First-principles data

When triclinic FeC3O3S (P-1, #2) is calculated with r²SCAN+rVV10, the average volume per atom is 16 Å^3/atom. Measurements on FeC3O3S (P-1) find a volume of 17.12 Å³/atom (180 K, diffraction).

When Ag2SnTe2S (Cmc21) is calculated with r²SCAN+rVV10, the average volume per atom is 30 Å^3/atom.

When rhombohedral Bi2GeTe4 (R3m, #160) is calculated with HSE06+D3, the average volume per atom is 31 Å^3/atom. Experiment gives Bi2GeTe4 (R-3m) a volume of 29.61 Å³/atom (diffraction).

We ran r²SCAN+rVV10 on hexagonal Ta3SiS6 (P6_3/mcm, #193) (nonmagnetic calculation) and found that its average volume per atom is 18 Å^3/atom.

We ran r2SCAN on orthorhombic RhNbTa4 (Cmmm, #65) and found that its average volume per atom is 17 Å^3/atom.

When orthorhombic Co5Sc2B4 (Fmmm, #69) is calculated with r2SCAN, the average volume per atom is 10 Å^3/atom.

We ran r2SCAN on monoclinic NbRuO4 (C2/m, #12) and found that its average volume per atom is 11 Å^3/atom.

We ran r2SCAN on ScRh18Zn10B8 (P4/mbm) and found that its average volume per atom is 12 Å^3/atom.

When MgGa2Al (Pnma) is calculated with r²SCAN+rVV10, the average volume per atom is 18 Å^3/atom.

We ran r2SCAN on rhombohedral VY3O6 (R-3, #148) and found that its average volume per atom is 14 Å^3/atom.

We ran r2SCAN on CaFe2O4-type Ho2BaO4 and found that its average volume per atom is 15 Å^3/atom.

When scheelite-type strontium molybdate is calculated with r²SCAN+rVV10, the average volume per atom is 14 Å^3/atom. In experiments on it, the volume is 14.64 Å³/atom (298 K, diffraction).

When monoclinic Er2Dy3S6 (C2/m, #12) is calculated with r2SCAN, the average volume per atom is 22 Å^3/atom.

When monoclinic NiMg11La (C2/m, #12) is calculated with r2SCAN, the average volume per atom is 22 Å^3/atom.

When orthorhombic SrTlCl3 (Pnma, #62) is calculated with r2SCAN, the average volume per atom is 32 Å^3/atom.

When orthorhombic AuCs4Cl3 (Cmmm, #65) is calculated with r²SCAN+rVV10, the average volume per atom is 42 Å^3/atom.

When tetragonal Sc8Te (I4/mmm, #139) is calculated with r²SCAN+rVV10, the average volume per atom is 24 Å^3/atom.

We ran r2SCAN on Y2Cu16Al (R3m) and found that its average volume per atom is 14 Å^3/atom.

We ran r²SCAN+U on orthorhombic Cr5O12 (Pbcn, #60) and found that its average volume per atom is 12 Å^3/atom.

When trigonal Th2CH2 (P-3m1, #164) is calculated with r2SCAN, the average volume per atom is 16 Å^3/atom.

When orthorhombic Na2HoMoO8As (Ibca, #73) is calculated with r2SCAN, the average volume per atom is 15 Å^3/atom.

When CaF2-type cobalt disilicide is calculated with PBEsol, the average volume per atom is 12 Å^3/atom. In experiments on CoSi2 (Fm-3m), the volume is 12.87 Å³/atom (diffraction).

We ran r2SCAN on La3Si2O (C2/c) and found that its average volume per atom is 25 Å^3/atom.

We ran r2SCAN on cubic OsLaNaH6 (F-43m, #216) and found that its average volume per atom is 11 Å^3/atom.

When Ga24Ge5O46(CO2) (P2/m) is calculated with r²SCANh, the average volume per atom is 11 Å^3/atom.

We ran r2SCAN on tetragonal PtNi8 (I4/mmm, #139) and found that its average volume per atom is 11 Å^3/atom.

When tetragonal Os4LaGe6 (I-42m, #121) is calculated with r2SCAN, the average volume per atom is 18 Å^3/atom.

When rhombohedral NiCoSi4 (R-3m, #166) is calculated with r2SCAN, the average volume per atom is 13 Å^3/atom.

We ran r2SCAN on cubic In5LiS8 (F-43m, #216) and found that its average volume per atom is 23 Å^3/atom.

When monoclinic In2Mn3F8 (C2/m, #12) is calculated with r²SCAN+U+rVV10, the average volume per atom is 18 Å^3/atom.

When cubic ordered InAs0.75P0.25 (P-43m, #215) is calculated with r²SCAN+rVV10, the average volume per atom is 27 Å^3/atom.

We ran HSE06 on chalcopyrite-type CuPN2 and found that its average volume per atom is 10 Å^3/atom.